At the r2SCAN meta-GGA level, Mg5NbIr6 (space group Immm) shows a mean Bader effective charge Q_B of Mg of 1.62 e, a mean Bader effective charge Q_B of Nb of 1.59 e and a mean Bader effective charge Q_B of Ir of -1.62 e.
At the r2SCAN+rVV10 shifted to the HSE06 gap level, AcHBrCl (space group R3m) shows a zero-frequency electronic refractive index of 1.92, an electronic contribution to the dielectric constant of 3.68, a n(589 nm) of 1.96, a long-wavelength Δn of 0.087, an optical birefringence at 589 nm of 0.096 and an Abbe value of 33.
According to r2SCAN meta-GGA, ThZrF8 (space group P21/c) has a mean Bader effective charge Q_B of Th of 3.12 e, a mean Bader effective charge Q_B of Zr of 2.92 e and a mean Bader effective charge Q_B of F of -0.75 e.
According to r2SCAN+rVV10, SrLa4P5 (space group Immm) has a volume of 27.9 A^3/atom.
At the r2SCAN meta-GGA level, La2Ga3Si (space group Fmmm) shows a hyperbolic bandwidth of 0.00 eV and a mean interband ε″ (800–2500 nm) of 14.
According to r2SCAN meta-GGA, Y4Ni2SnGe4 (space group C2/m) has a mean interband ε″ (800–2500 nm) of 35.
At the HSE06 hybrid DFT level, half-Heusler magnesium silver antimonide shows a calculated E_g (with SOC) of 0.00 eV. Measurements on MgAgSb (I-4c2) find a band gap of 0.16 eV (estimate from experiment).
According to r2SCAN+U, Nd2ScCrO6 (space group P21/c) has a total mag. moment w/o 4f contribution of 0.00 μB per formula unit.
According to r2SCAN+rVV10, the 121Sb Mössbauer parameters of TlCuSbTe3 (space group P21/m) has a Sb Mössbauer isomer shift with respect to InSb of -5.00 mm/s, a Mössbauer quadrupole coupling of antimony of -1.11 mm/s, an electric field gradient (EFG) V_zz at antimony nuclei of 2.54 ×10²¹ V/m² and an asymmetry parameter of the electric field gradient at Sb of 0.25.
At the r2SCAN+U level, Ag3Ni2RhO6 (space group C2/m) shows a Ni magnetic moment of 1.51 μ_B and a Rh magnetic moment of -0.53 μ_B.
At the r2SCAN meta-GGA level, Y2NiC4 (space group Ibam) shows a plasma frequency of 2.66 eV, an rms Fermi velocity ⟨v_F²⟩^(1/2) of 4.17 ×10⁵ m/s, a ρλ of 30.9 ×10⁻¹⁶ Ω m², a minimum unscreened plasma frequency of 1.91 eV, a ħω_p (max) of 2.99 eV and a resistivity × MFP along the best axis of 26.3 ×10⁻¹⁶ Ω m².
At the r2SCAN meta-GGA level, Zr4AuZn3 (space group Pmm2) shows a plasma frequency of 3.13 eV, an rms Fermi velocity ⟨v_F²⟩^(1/2) of 3.04 ×10⁵ m/s, a ρλ of 16.0 ×10⁻¹⁶ Ω m², a minimum unscreened plasma frequency of 1.21 eV, a ħω_p (max) of 3.99 eV and a resistivity × MFP along the best axis of 10.3 ×10⁻¹⁶ Ω m².
At the r2SCAN meta-GGA level, HfNb4Ir5 (space group P4/mmm) shows a real part of the dielectric constant at a wavelength of 633 nm of 15 and an imaginary dielectric function ε_2(633 nm) of 23.
According to HSE06 hybrid DFT, BiHfSe (space group C2/m) has a calculated E_g (with SOC) of 0.00 eV.
At the r2SCAN meta-GGA level, La7Ru2Ge2 (space group Imm2) shows a mean interband ε″ (800–2500 nm) of 32.
According to r2SCAN+U+rVV10, KVAsI6 (space group P312) has a magnetic moment of 0.00 μB per atom.
At the r2SCAN+rVV10 level, RbBiHgCl6 (space group P-31c) shows an E_form of -1.34 eV/atom.
According to r2SCAN+rVV10, La2AlSe (space group Cmcm) has a bare Drude plasma energy of 2.52 eV, a lowest unscreened intraband plasma energy over electric-field directions of 1.82 eV, an energy of the lowest-lying plasmon of 11.51 eV, a solar absorptivity of the opaque material of 52 %, a visible light transmittance of a 10 nm film of 42 % and a hyperbolic bandwidth of 0.00 eV.
At the r2SCAN meta-GGA level, Ho3Ir (space group Pnma) shows a Ho 5d projected DOS at the Fermi level (states/eV per Ho atom) of 0.90 and an Ir 5d projected DOS at the Fermi level (states/eV per Ir atom) of 0.24.
According to r2SCAN meta-GGA, BaSn2F6 (space group C2/c) has a mean Bader effective charge Q_B of Ba of 1.76 e, a mean Bader effective charge Q_B of Sn of 1.55 e and a mean Bader effective charge Q_B of F of -0.81 e.
According to HSE06 hybrid DFT, Sc4BiP3 (space group P63/mmc) has a calculated VBM–CBM gap of 0.00 eV.
At the r2SCAN meta-GGA level, Ti2Mn2RhIrAl2 (space group P-4m2) shows a normalized volume derivative of the magnetic moment, (V/M)(dM/dV) of 1.37 and a bulk modulus of 172 GPa.
According to r2SCAN meta-GGA, Tl2Ba2CaCu2O8 (space group I4/mmm) has a magnitude of the Cu spin magnetic moment with spin-orbit coupling of 0.43 μ_B.
At the r2SCAN meta-GGA level, ZnGa5Al (space group P4/mmm) shows an imaginary dielectric function ε_2 (interband only) at 3 eV of 7.7 and an imaginary dielectric function ε_2 (interband only) at 5 eV of 1.5.